Relaxed structures from a DFT study of interstitial Ni in Si2CN4 (Aea2)

They can include metastable forms and reference structures, such as a clean host or a free molecule. Learned potentials proposed many of the starting structures, and made any amorphous part.

A periodic cell (C12N48NiSi24, charge +2, atomic moments summing to 1.8 μB), relaxed in r2SCAN with forces of up to 0.12 eV/Å left:
85
Lattice="10.9346 0 0 5.4673 -6.963 -7.2743 5.4673 6.963 -7.2743" pbc="T T T"
C 16.371 0.021 -14.361
C 10.942 0.018 -14.255
C 19.068 -0.095 -11.858
C 13.657 0.125 -11.891
N 18.868 1.096 -11.866
N 13.594 1.325 -11.878
N 19.262 -1.288 -11.787
N 13.714 -1.084 -11.84
Si 7.62 -4.219 -9.716
Si 13.147 -4.09 -9.707
Si 10.381 -2.877 -9.743
Si 15.869 -2.772 -9.684
Si 11.46 2.788 -9.732
Si 16.898 2.819 -9.7
Si 8.71 4.083 -9.723
Si 14.193 4.16 -9.675
N 10.779 -1.251 -9.574
C 10.95 -0.054 -9.584
N 11.124 1.14 -9.548
C 16.343 0.024 -9.413
N 16.432 1.226 -9.427
N 16.247 -1.175 -9.32
N 11.621 -3.832 -8.979
N 17.054 -3.807 -8.969
N 8.868 -3.236 -8.997
N 7.51 3.091 -8.957
N 12.973 3.17 -8.973
N 10.226 3.734 -8.978
N 15.72 3.848 -8.955
N 14.341 -3.158 -8.946
Si 5.991 -4.127 -7.279
Si 11.432 -4.147 -7.281
Si 8.733 -2.799 -7.348
Si 14.161 -2.826 -7.259
N 8.409 -1.095 -7.258
Si 13.102 2.793 -7.292
Si 7.676 2.871 -7.274
Si 10.407 4.171 -7.327
Si 15.837 4.177 -7.268
C 8.275 0.072 -7.063
N 10.853 5.781 -7.114
N 5.697 -5.759 -6.956
N 10.956 -5.738 -7.009
N 13.721 -1.23 -6.957
C 13.586 -0.032 -7.022
N 13.434 1.164 -7.011
N 5.252 5.794 -6.942
N 8.17 1.266 -6.728
N 10.241 -3.101 -6.552
N 6.136 3.177 -6.554
N 8.871 3.901 -6.556
N 12.965 -3.858 -6.547
N 7.496 -3.662 -6.537
N 15.692 -3.171 -6.538
N 11.582 3.174 -6.545
N 14.325 3.752 -6.541
Si 13.101 -4.226 -4.865
Si 7.678 -4.031 -4.867
Si 4.882 -2.842 -4.865
Si 10.421 -2.783 -4.863
Si 5.997 2.797 -4.899
Si 11.36 2.854 -4.876
Si 14.14 4.059 -4.862
Si 8.74 4.319 -4.889
C 5.604 -0.041 -4.652
C 10.754 0.074 -4.668
Ni 8.313 1.295 -4.652
N 10.527 1.297 -4.661
N 5.163 -1.148 -4.604
N 10.848 -1.117 -4.62
N 6.14 1.077 -4.649
N 7.562 3.203 -4.165
N 11.601 -3.775 -4.106
N 6.159 -3.716 -4.115
N 3.396 -3.257 -4.119
N 8.875 -3.017 -4.111
N 12.913 3.047 -4.139
N 4.731 3.623 -4.123
N 10.236 3.928 -4.114
N 8.188 1.209 -2.571
N 2.838 -1.265 -2.186
C 2.676 -0.071 -2.195
C 8.249 0.018 -2.248
N 2.506 1.124 -2.151
N 8.328 -1.154 -2.036

A periodic cell (C12N48NiSi24, charge +4), relaxed in r2SCAN with forces of up to 0.10 eV/Å left:
85
Lattice="10.9346 0 0 5.4673 -6.963 -7.2743 5.4673 6.963 -7.2743" pbc="T T T"
C 16.419 0.011 -14.333
C 10.936 0.009 -14.226
C 19.087 -0.102 -11.863
C 13.676 0.147 -11.868
N 18.878 1.089 -11.895
N 13.597 1.344 -11.878
N 19.295 -1.294 -11.778
N 13.774 -1.057 -11.792
Si 7.616 -4.226 -9.704
Si 13.15 -4.073 -9.71
Si 10.383 -2.901 -9.741
Si 15.867 -2.773 -9.668
Si 11.468 2.771 -9.714
Si 16.9 2.822 -9.677
Si 8.715 4.074 -9.7
Si 14.196 4.153 -9.668
N 10.79 -1.27 -9.603
C 10.957 -0.072 -9.588
N 11.129 1.124 -9.535
C 16.343 0.025 -9.398
N 16.444 1.225 -9.404
N 16.234 -1.174 -9.315
N 11.624 -3.855 -8.971
N 8.867 -3.242 -8.986
N 12.975 3.172 -8.953
N 10.23 3.717 -8.956
N 17.055 -3.806 -8.949
N 14.344 -3.166 -8.926
N 7.516 3.085 -8.932
N 15.721 3.856 -8.939
Si 5.997 -4.134 -7.262
Si 11.451 -4.142 -7.272
Si 8.74 -2.808 -7.336
Si 13.083 2.8 -7.276
Si 10.392 4.172 -7.31
Si 15.835 4.168 -7.252
Si 14.18 -2.824 -7.245
N 8.431 -1.088 -7.234
Si 7.676 2.872 -7.246
N 10.837 5.775 -7.087
N 11.079 -5.757 -6.982
C 13.598 -0.02 -6.987
C 8.299 0.069 -7.001
N 13.345 1.159 -6.959
N 5.701 -5.769 -6.946
N 13.845 -1.199 -6.927
N 5.238 5.786 -6.899
N 8.194 1.267 -6.644
N 12.964 -3.802 -6.521
N 7.493 -3.654 -6.526
N 15.694 -3.191 -6.513
N 10.244 -3.125 -6.543
N 6.126 3.159 -6.544
N 11.568 3.183 -6.523
N 14.319 3.734 -6.526
N 8.859 3.914 -6.538
Si 7.685 -4.014 -4.859
Si 10.424 -2.796 -4.858
Si 6.008 2.798 -4.89
Si 11.325 2.838 -4.856
Si 8.738 4.341 -4.876
Si 13.107 -4.221 -4.849
Si 4.893 -2.853 -4.844
Si 14.129 4.034 -4.84
C 10.668 0.068 -4.688
N 6.294 1.06 -4.658
Ni 8.303 1.248 -4.674
N 10.397 1.293 -4.688
N 5.254 -1.149 -4.596
N 10.834 -1.112 -4.643
C 5.742 -0.066 -4.647
N 11.608 -3.776 -4.085
N 6.166 -3.722 -4.094
N 3.403 -3.249 -4.1
N 8.881 -3.011 -4.1
N 12.886 3.027 -4.128
N 7.534 3.28 -4.145
N 4.713 3.562 -4.11
N 10.218 3.917 -4.091
N 8.233 1.227 -2.709
C 8.279 0.034 -2.34
N 2.871 -1.266 -2.157
C 2.681 -0.076 -2.168
N 8.336 -1.126 -2.09
N 2.488 1.115 -2.121

A periodic cell (C12N48NiSi24, charge +4, atomic moments summing to 3.3 μB), relaxed in r2SCAN with forces of up to 0.15 eV/Å left:
85
Lattice="10.9346 0 0 5.4673 -6.963 -7.2743 5.4673 6.963 -7.2743" pbc="T T T"
C 16.41 0.022 -14.361
C 10.927 0.013 -14.258
C 19.067 -0.096 -11.892
C 13.661 0.124 -11.884
N 18.854 1.093 -11.919
N 13.6 1.324 -11.892
N 19.275 -1.287 -11.811
N 13.716 -1.084 -11.811
Si 7.61 -4.209 -9.722
Si 13.14 -4.107 -9.715
Si 10.379 -2.889 -9.748
Si 15.851 -2.776 -9.697
Si 11.47 2.783 -9.742
Si 16.892 2.834 -9.706
Si 8.718 4.069 -9.73
Si 14.184 4.172 -9.681
N 10.735 -1.246 -9.563
C 10.932 -0.054 -9.567
N 11.137 1.136 -9.519
C 16.365 0.019 -9.39
N 16.506 1.216 -9.392
N 16.214 -1.175 -9.296
N 11.618 -3.825 -8.981
N 17.055 -3.787 -8.967
N 8.87 -3.262 -8.999
N 14.337 -3.165 -8.952
N 7.494 3.134 -8.957
N 12.97 3.169 -8.975
N 10.222 3.708 -8.972
N 15.706 3.832 -8.955
Si 6.009 -4.125 -7.274
Si 11.431 -4.126 -7.285
Si 8.733 -2.786 -7.349
Si 14.181 -2.835 -7.27
N 8.417 -1.087 -7.295
Si 13.078 2.808 -7.299
Si 7.671 2.871 -7.269
Si 10.385 4.176 -7.32
Si 15.833 4.158 -7.272
C 8.271 0.077 -7.09
N 10.83 5.787 -7.141
N 5.742 -5.775 -6.97
N 11.057 -5.744 -6.989
N 13.864 -1.196 -6.954
C 13.611 -0.019 -7.009
N 13.351 1.16 -6.979
N 16.126 5.798 -6.938
N 8.157 1.269 -6.748
N 10.232 -3.107 -6.553
N 6.134 3.187 -6.551
N 8.859 3.905 -6.554
N 12.95 -3.791 -6.543
N 7.494 -3.647 -6.537
N 15.687 -3.21 -6.532
N 11.575 3.196 -6.542
N 14.326 3.72 -6.54
Si 13.089 -4.218 -4.87
Si 7.687 -4.032 -4.868
Si 4.883 -2.844 -4.856
Si 10.416 -2.778 -4.865
Si 5.997 2.791 -4.896
Si 11.352 2.842 -4.87
Si 14.142 4.051 -4.855
Si 8.729 4.321 -4.884
C 5.607 -0.047 -4.666
C 10.756 0.073 -4.681
N 6.138 1.072 -4.661
Ni 8.312 1.281 -4.662
N 10.523 1.296 -4.674
N 5.164 -1.155 -4.624
N 10.86 -1.117 -4.638
N 7.559 3.199 -4.166
N 11.593 -3.779 -4.107
N 6.16 -3.723 -4.118
N 3.389 -3.262 -4.119
N 8.868 -3.003 -4.113
N 12.912 3.04 -4.138
N 4.728 3.62 -4.122
N 10.233 3.923 -4.115
N 8.184 1.202 -2.574
N 2.908 -1.254 -2.157
C 2.68 -0.069 -2.164
C 8.243 0.014 -2.238
N 2.449 1.115 -2.101
N 8.323 -1.155 -2.013

A periodic cell (C12N48NiSi24), relaxed in r2SCAN with forces of up to 0.21 eV/Å left:
85
Lattice="10.9346 0 0 5.4673 -6.963 -7.2743 5.4673 6.963 -7.2743" pbc="T T T"
C 16.402 -0.016 -14.288
C 11.075 0.053 -14.206
Ni 12.181 -1.248 -13.185
C 13.348 -0.062 -12.158
N 13.651 -1.285 -11.987
N 19.316 -1.196 -11.865
C 19.163 0 -11.877
N 13.55 1.132 -11.885
N 19.006 1.195 -11.825
Si 13.158 -4.196 -9.684
Si 7.69 -4.131 -9.694
Si 10.435 -2.827 -9.684
Si 15.876 -2.811 -9.698
Si 11.474 2.802 -9.703
Si 16.957 2.821 -9.707
Si 14.204 4.1 -9.718
Si 8.757 4.156 -9.701
N 16.17 -1.169 -9.453
C 10.953 -0.012 -9.453
C 16.384 0.016 -9.471
N 10.839 -1.212 -9.416
N 11.059 1.188 -9.423
N 16.594 1.202 -9.422
N 17.12 -3.739 -8.954
N 8.913 -3.167 -8.952
N 14.369 -3.207 -8.951
N 12.999 3.13 -8.954
N 7.535 3.182 -8.95
N 10.274 3.799 -8.953
N 15.729 3.781 -8.956
N 11.639 -3.822 -8.948
Si 11.482 -4.166 -7.266
Si 6.009 -4.113 -7.28
Si 8.756 -2.819 -7.273
Si 14.209 -2.839 -7.275
Si 7.689 2.818 -7.282
Si 13.16 2.787 -7.275
Si 10.443 4.122 -7.271
Si 15.848 4.18 -7.299
N 5.511 -5.701 -7.108
N 11.092 -5.784 -6.983
N 8.397 -1.186 -7.009
N 13.779 -1.226 -7.025
C 8.144 -0.008 -7.039
C 13.663 -0.027 -7.042
N 7.871 1.167 -7.008
N 13.542 1.172 -6.994
N 10.772 5.752 -6.982
N 16.132 5.831 -7.045
N 7.536 -3.789 -6.54
N 13.005 -3.823 -6.524
N 10.276 -3.17 -6.53
N 15.737 -3.129 -6.527
N 11.658 3.158 -6.52
N 6.221 3.354 -6.49
N 8.951 3.696 -6.522
N 14.374 3.766 -6.525
Si 7.689 -4.213 -4.873
Si 8.748 4.08 -4.852
Si 13.169 -4.145 -4.844
Si 4.973 -2.82 -4.845
Si 10.414 -2.835 -4.85
N 5.549 1.203 -4.753
Si 6.008 2.819 -4.849
Si 11.487 2.81 -4.844
Si 14.219 4.14 -4.847
C 5.46 0.002 -4.674
N 10.739 -1.198 -4.565
C 10.922 -0.007 -4.601
N 11.097 1.188 -4.577
N 5.36 -1.194 -4.55
N 6.177 -3.818 -4.105
N 11.65 -3.783 -4.103
N 3.447 -3.158 -4.103
N 8.904 -3.229 -4.11
N 7.541 3.081 -4.097
N 13.005 3.168 -4.101
N 4.802 3.787 -4.088
N 10.27 3.801 -4.102
N 8.352 -1.243 -2.177
C 2.751 0.01 -2.175
C 8.196 -0.049 -2.173
N 2.913 -1.186 -2.146
N 8.028 1.143 -2.109
N 2.586 1.204 -2.145

A periodic cell (C12N48NiSi24, charge -2), relaxed in r2SCAN with forces of up to 0.20 eV/Å left:
85
Lattice="10.9346 0 0 5.4673 -6.963 -7.2743 5.4673 6.963 -7.2743" pbc="T T T"
C 16.458 -0.087 -14.294
C 11.333 0.051 -14.335
C 13.474 0.072 -12.604
N 13.681 -1.204 -12.443
N 13.502 1.111 -11.853
N 19.259 -1.16 -11.818
C 19.175 0.045 -11.84
N 19.073 1.249 -11.777
Si 7.665 -4.252 -9.681
Si 13.16 -4.132 -9.712
Si 10.41 -2.851 -9.678
Si 15.872 -2.804 -9.711
Si 11.483 2.801 -9.704
Si 16.93 2.84 -9.687
Si 14.207 4.136 -9.717
Si 8.716 4.249 -9.605
N 16.171 -1.158 -9.454
C 16.332 0.035 -9.483
N 10.808 -1.223 -9.402
C 10.967 -0.027 -9.436
N 11.117 1.17 -9.395
N 16.487 1.229 -9.445
N 17.09 -3.744 -8.955
N 7.532 3.118 -8.961
N 10.271 3.771 -8.956
N 15.724 3.83 -8.951
N 11.642 -3.823 -8.936
N 8.902 -3.238 -8.949
N 14.361 -3.168 -8.939
N 12.999 3.173 -8.941
Si 5.967 -4.168 -7.271
Si 11.511 -4.212 -7.258
Si 8.751 -2.885 -7.278
Si 14.213 -2.809 -7.257
Si 7.636 2.743 -7.286
Si 13.195 2.836 -7.261
Si 10.42 4.056 -7.276
Si 15.908 4.278 -7.27
C 8.156 -0.074 -7.065
Ni 7.666 6.396 -7.071
N 11.24 -5.868 -7.026
N 5.41 -5.71 -7.027
N 8.537 -1.218 -7.033
N 13.751 -1.192 -7.025
C 13.696 0.013 -7.045
N 7.766 1.067 -7.047
N 13.635 1.217 -7.009
N 10.772 5.691 -6.954
N 16.195 5.873 -7.041
N 7.5 -3.771 -6.53
N 13.009 -3.79 -6.495
N 10.262 -3.279 -6.519
N 15.732 -3.091 -6.505
N 11.665 3.133 -6.522
N 6.157 3.212 -6.524
N 8.957 3.541 -6.532
N 14.378 3.835 -6.515
Si 7.67 -4.241 -4.87
Si 10.397 -2.851 -4.856
Si 6.002 2.873 -4.852
Si 8.708 4.184 -4.938
Si 13.182 -4.095 -4.801
Si 4.957 -2.773 -4.818
Si 11.462 2.824 -4.837
Si 14.185 4.17 -4.835
N 10.745 -1.2 -4.651
C 5.519 0.042 -4.58
C 10.894 -0.001 -4.639
N 5.654 1.239 -4.567
N 11.024 1.2 -4.589
N 5.404 -1.16 -4.538
N 6.156 -3.796 -4.099
N 11.641 -3.768 -4.089
N 8.89 -3.225 -4.109
N 3.414 -3.047 -4.054
N 7.512 3.243 -4.093
N 12.977 3.177 -4.087
N 4.773 3.812 -4.089
N 10.231 3.834 -4.125
C 8.214 0.002 -2.255
N 2.544 1.088 -2.286
N 8.313 -1.199 -2.235
N 8.095 1.202 -2.246
N 2.839 -1.215 -1.679
C 2.552 0.06 -1.524

A periodic cell (C12N48NiSi24, charge -4), relaxed in r2SCAN with forces of up to 0.22 eV/Å left:
85
Lattice="10.9346 0 0 5.4673 -6.963 -7.2743 5.4673 6.963 -7.2743" pbc="T T T"
C 10.907 -0.015 -14.354
C 16.269 0.126 -14.19
Ni 15.146 -0.531 -13.01
C 13.856 0.12 -12.005
N 13.775 -1.194 -11.711
N 18.812 1.155 -11.729
N 19.081 -1.139 -11.606
N 13.12 1.097 -11.59
C 18.469 -0.023 -11.268
C 17.223 -0.088 -10.179
N 16.796 -1.287 -9.865
Si 16.015 -2.709 -9.763
Si 16.952 2.658 -9.753
Si 7.669 -4.161 -9.697
Si 13.215 -4.066 -9.718
Si 10.41 -2.758 -9.674
N 16.737 1.029 -9.669
Si 11.441 2.874 -9.667
Si 8.699 4.105 -9.681
Si 14.229 4.128 -9.699
C 10.861 0.071 -9.379
N 10.659 -1.117 -9.325
N 11.034 1.263 -9.323
N 11.702 -3.659 -8.967
N 14.436 -3.078 -8.958
N 17.101 -3.82 -8.919
N 8.912 -3.237 -8.928
N 7.496 3.146 -8.919
N 12.952 3.264 -8.919
N 15.704 3.647 -8.932
N 10.216 3.822 -8.928
N 11.431 -5.862 -7.463
Si 5.977 -4.165 -7.257
Si 11.527 -4.221 -7.324
Si 14.217 -2.784 -7.273
Si 7.649 2.779 -7.253
Si 15.853 4.115 -7.276
Si 8.725 -2.919 -7.248
Si 13.14 2.897 -7.241
Si 10.413 4.225 -7.237
N 5.385 5.745 -7.144
N 10.993 5.763 -7.065
N 5.497 -5.774 -7.001
N 8.321 -1.277 -6.991
N 13.853 -1.138 -6.98
C 8.141 -0.081 -7.022
C 13.728 0.063 -7.049
N 7.958 1.114 -6.98
N 13.601 1.264 -7.046
N 7.501 -3.88 -6.49
N 13.008 -3.757 -6.51
N 10.245 -3.288 -6.53
N 15.734 -3.135 -6.502
N 11.602 3.138 -6.517
N 6.125 3.157 -6.495
N 8.876 3.732 -6.523
N 14.329 3.894 -6.477
Si 10.36 -2.866 -4.868
Si 7.62 -4.268 -4.784
Si 13.106 -4.23 -4.817
Si 4.902 -2.792 -4.816
Si 11.477 2.784 -4.839
Si 5.963 2.893 -4.8
Si 8.738 4.207 -4.842
Si 14.105 4.34 -4.763
N 10.542 -1.183 -4.745
C 10.892 -0.033 -4.691
N 5.21 -1.128 -4.586
C 5.376 0.068 -4.568
N 11.235 1.117 -4.597
N 5.527 1.264 -4.496
N 6.139 -3.693 -4.056
N 11.627 -3.653 -4.086
N 3.405 -3.207 -4.085
N 8.864 -3.244 -4.092
N 13.007 3.104 -4.105
N 7.507 3.179 -4.117
N 10.21 3.643 -4.088
N 4.762 3.91 -4.083
C 8.335 0.048 -2.254
N 8.205 1.25 -2.272
N 2.798 -1.228 -2.21
N 8.506 -1.153 -2.22
C 2.688 -0.028 -2.181
N 2.553 1.167 -2.113

A periodic cell (C12N48NiSi24, charge -4, atomic moments summing to 1.4 μB), relaxed in r2SCAN with forces of up to 0.23 eV/Å left:
85
Lattice="10.9346 0 0 5.4673 -6.963 -7.2743 5.4673 6.963 -7.2743" pbc="T T T"
C 10.913 0.006 -14.422
C 16.281 0.103 -13.716
N 13.553 -1.317 -11.899
Ni 15.941 -0.297 -11.933
C 14.034 -0.094 -11.934
N 13.341 1.01 -11.894
N 18.915 1.215 -11.672
N 19.097 -1.105 -11.637
C 18.462 0.02 -11.289
C 17.228 -0.014 -10.327
N 16.549 -1.197 -10.172
Si 15.946 -2.691 -9.836
Si 16.971 2.713 -9.781
Si 7.649 -4.105 -9.723
Si 13.181 -4.122 -9.697
Si 10.418 -2.787 -9.682
N 16.734 1.081 -9.713
Si 11.449 2.859 -9.671
Si 14.225 4.093 -9.724
Si 8.731 4.163 -9.692
C 10.901 0.043 -9.393
N 10.753 -1.153 -9.334
N 11.041 1.242 -9.338
N 11.662 -3.752 -8.95
N 17.092 -3.698 -8.954
N 14.398 -3.085 -8.984
N 8.906 -3.211 -8.949
N 7.503 3.225 -8.94
N 12.97 3.217 -8.929
N 15.707 3.662 -8.948
N 10.257 3.871 -8.93
Si 11.477 -4.241 -7.271
Si 5.982 -4.131 -7.306
Si 8.712 -2.889 -7.271
Si 14.205 -2.797 -7.288
Si 7.631 2.795 -7.291
Si 15.855 4.133 -7.292
N 11.145 -5.868 -7.206
Si 13.151 2.891 -7.244
Si 10.385 4.234 -7.21
N 16.314 5.765 -7.172
N 5.51 -5.752 -7.128
C 8.107 -0.063 -7.077
N 8.274 -1.259 -7.036
N 13.858 -1.145 -6.997
C 13.729 0.057 -7.047
N 7.93 1.13 -7.05
N 13.6 1.258 -7.026
N 10.691 5.782 -6.721
N 7.498 -3.863 -6.523
N 13.004 -3.783 -6.533
N 10.237 -3.207 -6.544
N 15.73 -3.145 -6.529
N 6.119 3.166 -6.51
N 11.61 3.165 -6.54
N 8.875 3.682 -6.536
N 14.331 3.907 -6.496
Si 10.35 -2.837 -4.873
Si 11.485 2.779 -4.868
Si 8.673 4.097 -4.863
Si 7.662 -4.338 -4.838
Si 13.144 -4.202 -4.82
Si 4.951 -2.829 -4.84
Si 5.922 2.852 -4.825
Si 14.109 4.375 -4.78
N 10.445 -1.148 -4.673
C 10.886 -0.027 -4.698
N 11.324 1.094 -4.68
N 5.377 -1.189 -4.596
C 5.405 0.019 -4.616
N 5.427 1.228 -4.583
N 6.153 -3.801 -4.084
N 11.653 -3.601 -4.116
N 8.863 -3.277 -4.112
N 3.435 -3.142 -4.098
N 7.472 3.063 -4.11
N 12.998 3.148 -4.129
N 10.153 3.539 -4.113
N 4.751 3.883 -4.09
N 2.868 -1.161 -2.206
N 8.448 -1.198 -2.218
C 2.688 0.03 -2.187
C 8.283 0.001 -2.199
N 2.48 1.215 -2.123
N 8.143 1.202 -2.145

A periodic cell (C12N48NiSi24, charge -3, atomic moments summing to 0.8 μB), relaxed in r2SCAN with forces of up to 0.21 eV/Å left:
85
Lattice="10.9346 0 0 5.4673 -6.963 -7.2743 5.4673 6.963 -7.2743" pbc="T T T"
C 11.331 0.041 -14.325
C 16.442 -0.047 -14.302
C 13.514 -0.04 -12.493
N 13.811 -1.174 -11.865
C 19.164 0.021 -11.855
N 13.482 1.109 -11.852
N 19.297 -1.178 -11.818
N 19.009 1.218 -11.805
Si 7.666 -4.256 -9.691
Si 13.155 -4.152 -9.711
Si 10.404 -2.854 -9.688
Si 15.875 -2.816 -9.709
Si 11.486 2.79 -9.714
Si 16.93 2.84 -9.686
Si 14.202 4.118 -9.728
Si 8.74 4.257 -9.639
C 10.967 -0.035 -9.453
C 16.364 0.02 -9.47
N 10.791 -1.228 -9.411
N 16.218 -1.176 -9.43
N 11.122 1.159 -9.41
N 16.524 1.215 -9.434
N 17.091 -3.757 -8.955
N 8.893 -3.22 -8.958
N 7.526 3.161 -8.968
N 10.269 3.739 -8.952
N 15.715 3.819 -8.952
N 11.637 -3.816 -8.941
N 14.361 -3.19 -8.94
N 12.994 3.167 -8.942
Si 5.974 -4.185 -7.273
Si 11.488 -4.181 -7.263
Si 8.731 -2.856 -7.288
Si 14.214 -2.823 -7.265
Si 7.654 2.819 -7.287
Si 13.169 2.831 -7.266
Si 10.41 4.096 -7.284
Si 15.895 4.293 -7.27
N 8.48 -1.188 -7.052
C 8.198 -0.016 -7.071
C 13.666 0.001 -7.055
Ni 7.646 6.506 -7.103
N 11.179 -5.82 -7
N 5.399 -5.71 -7.001
N 13.759 -1.201 -7.039
N 7.92 1.157 -7.036
N 13.563 1.201 -7.009
N 10.818 5.722 -6.996
N 16.103 5.892 -7.026
N 12.994 -3.788 -6.506
N 7.497 -3.75 -6.535
N 10.252 -3.229 -6.527
N 15.732 -3.099 -6.522
N 11.641 3.149 -6.525
N 6.156 3.22 -6.533
N 8.92 3.699 -6.525
N 14.371 3.803 -6.521
Si 7.667 -4.283 -4.882
Si 10.382 -2.855 -4.851
Si 6.011 2.849 -4.865
Si 8.711 4.22 -4.859
Si 13.167 -4.115 -4.817
Si 4.952 -2.802 -4.835
Si 11.469 2.82 -4.841
Si 14.198 4.15 -4.845
N 5.367 -1.179 -4.554
N 10.736 -1.209 -4.62
C 5.489 0.019 -4.617
C 10.911 -0.014 -4.643
N 5.63 1.215 -4.631
N 11.066 1.181 -4.631
N 6.155 -3.794 -4.103
N 11.632 -3.778 -4.096
N 8.877 -3.228 -4.119
N 3.419 -3.106 -4.075
N 7.524 3.162 -4.103
N 12.977 3.187 -4.097
N 4.783 3.788 -4.094
N 10.242 3.781 -4.107
N 2.582 1.104 -2.351
N 8.3 -1.217 -2.249
C 8.191 -0.018 -2.231
N 8.055 1.18 -2.181
N 2.995 -1.169 -1.867
C 2.542 0.044 -1.61

A periodic cell (C12N48NiSi24, charge -1, atomic moments summing to 0.7 μB), relaxed in r2SCAN with forces of up to 0.15 eV/Å left:
85
Lattice="10.9346 0 0 5.4673 -6.963 -7.2743 5.4673 6.963 -7.2743" pbc="T T T"
C 16.395 -0.023 -14.318
C 11.159 0.056 -14.169
Ni 12.253 -0.9 -13.052
C 13.44 0.059 -12.055
N 13.769 -1.191 -11.853
N 19.311 -1.205 -11.855
C 19.154 -0.01 -11.886
N 18.987 1.183 -11.844
N 13.79 1.221 -11.672
Si 13.146 -4.16 -9.708
Si 7.661 -4.137 -9.713
Si 10.414 -2.844 -9.702
Si 15.867 -2.802 -9.714
Si 11.48 2.785 -9.707
Si 16.938 2.827 -9.698
Si 8.751 4.142 -9.71
Si 14.204 4.148 -9.708
N 16.163 -1.161 -9.459
C 10.94 -0.023 -9.457
C 16.375 0.024 -9.468
N 10.787 -1.218 -9.448
N 11.078 1.173 -9.389
N 16.598 1.206 -9.4
N 17.112 -3.718 -8.961
N 8.901 -3.205 -8.954
N 14.36 -3.192 -8.956
N 7.529 3.18 -8.959
N 12.995 3.156 -8.96
N 10.264 3.773 -8.963
N 15.723 3.803 -8.959
N 11.632 -3.803 -8.95
N 16.303 -5.766 -7.33
Si 5.974 -4.206 -7.306
Si 11.472 -4.166 -7.275
Si 8.715 -2.88 -7.269
Si 14.214 -2.841 -7.277
Si 7.67 2.784 -7.287
Si 13.15 2.801 -7.284
Si 10.406 4.118 -7.282
Si 15.879 4.177 -7.275
C 8.177 -0.053 -7.056
N 8.023 1.144 -7.053
N 11.109 -5.795 -7.028
N 8.328 -1.249 -7.002
N 13.812 -1.218 -7.008
C 13.675 -0.021 -7.045
N 13.531 1.176 -7.015
N 10.753 5.748 -7.008
N 5.284 5.777 -6.937
N 7.514 -3.882 -6.534
N 12.989 -3.805 -6.527
N 10.246 -3.205 -6.528
N 15.732 -3.175 -6.53
N 6.148 3.136 -6.545
N 11.631 3.158 -6.534
N 8.898 3.736 -6.534
N 14.361 3.766 -6.533
Si 4.971 -2.858 -4.854
Si 10.402 -2.819 -4.856
Si 6.007 2.788 -4.863
Si 11.462 2.825 -4.852
Si 14.213 4.132 -4.864
Si 8.716 4.176 -4.86
Si 7.72 -4.223 -4.836
Si 13.143 -4.156 -4.849
N 10.821 -1.195 -4.638
C 5.495 -0.039 -4.611
C 10.949 0.003 -4.636
N 5.612 1.161 -4.61
N 11.083 1.201 -4.582
N 5.378 -1.239 -4.548
N 6.168 -3.858 -4.113
N 11.627 -3.785 -4.102
N 3.437 -3.187 -4.112
N 8.874 -3.114 -4.12
N 7.525 3.139 -4.113
N 12.987 3.174 -4.118
N 4.787 3.753 -4.103
N 10.245 3.798 -4.116
N 2.919 -1.192 -2.175
C 2.729 -0.001 -2.206
C 8.192 -0.012 -2.165
N 2.545 1.189 -2.191
N 8.021 1.178 -2.167
N 8.338 -1.207 -2.108

A periodic cell (C12N48NiSi24, charge +1, atomic moments summing to 1 μB), relaxed in r2SCAN with forces of up to 0.11 eV/Å left:
85
Lattice="10.9346 0 0 5.4673 -6.963 -7.2743 5.4673 6.963 -7.2743" pbc="T T T"
C 16.378 0.011 -14.361
C 10.939 0.013 -14.255
N 13.81 -1.047 -11.877
C 19.062 -0.098 -11.863
C 13.708 0.154 -11.908
N 18.866 1.095 -11.867
N 13.613 1.354 -11.877
N 19.252 -1.291 -11.797
Si 7.621 -4.216 -9.711
Si 13.139 -4.089 -9.739
Si 10.382 -2.885 -9.747
Si 15.86 -2.786 -9.687
Si 11.464 2.792 -9.734
Si 16.89 2.817 -9.694
Si 8.705 4.076 -9.714
Si 14.183 4.189 -9.681
N 10.778 -1.249 -9.574
C 10.951 -0.053 -9.582
N 11.13 1.141 -9.548
C 16.338 0.014 -9.41
N 16.433 1.216 -9.426
N 16.237 -1.185 -9.319
N 11.616 -3.836 -8.973
N 17.053 -3.807 -8.962
N 8.87 -3.241 -8.99
N 7.501 3.091 -8.951
N 12.971 3.182 -8.967
N 10.223 3.723 -8.973
N 15.708 3.844 -8.953
N 14.34 -3.174 -8.943
Si 11.43 -4.151 -7.284
Si 5.988 -4.126 -7.272
Si 8.732 -2.787 -7.339
Si 14.156 -2.834 -7.265
Si 13.094 2.796 -7.288
Si 7.678 2.852 -7.26
Si 10.393 4.162 -7.319
Si 15.841 4.166 -7.265
N 8.411 -1.106 -7.247
N 10.857 5.771 -7.119
N 5.693 -5.763 -6.959
N 10.97 -5.749 -7.005
N 13.724 -1.23 -6.98
C 13.585 -0.033 -7.035
C 8.284 0.061 -7.01
N 13.433 1.163 -7.022
N 5.251 5.789 -6.939
N 8.178 1.264 -6.742
N 6.135 3.17 -6.551
N 8.861 3.901 -6.551
N 12.959 -3.854 -6.538
N 7.49 -3.662 -6.537
N 15.683 -3.173 -6.535
N 10.238 -3.123 -6.547
N 11.572 3.168 -6.542
N 14.322 3.751 -6.542
Si 13.096 -4.224 -4.858
Si 7.677 -4.011 -4.864
Si 4.881 -2.816 -4.861
Si 10.421 -2.771 -4.862
Si 6.015 2.806 -4.882
Si 11.352 2.833 -4.869
Si 14.132 4.05 -4.859
Si 8.725 4.305 -4.875
C 10.728 0.055 -4.676
Ni 8.432 1.227 -4.703
N 10.566 1.281 -4.659
N 5.15 -1.139 -4.603
N 10.899 -1.136 -4.636
C 5.587 -0.022 -4.645
N 6.089 1.099 -4.638
N 11.592 -3.788 -4.102
N 6.153 -3.709 -4.114
N 3.393 -3.261 -4.112
N 8.874 -3.002 -4.112
N 12.906 3.046 -4.131
N 7.493 3.33 -4.127
N 4.712 3.62 -4.123
N 10.233 3.913 -4.111
N 8.186 1.222 -2.595
C 8.251 0.029 -2.308
N 2.839 -1.267 -2.18
C 2.675 -0.073 -2.194
N 2.505 1.122 -2.151
N 8.331 -1.14 -2.038
